Calculated properties

When Ag₂ClBr in Amm2, #38 is calculated with DFT (PBEsol), the mean atomic volume is 21.2 A^3/atom.
We ran DFT (PBE) on copper (Cu) and found that its mean atomic volume is 12.0 A^3/atom. Measurements on Cu (Fm-3m) find a volume of 11.81 Å³/atom (diffraction).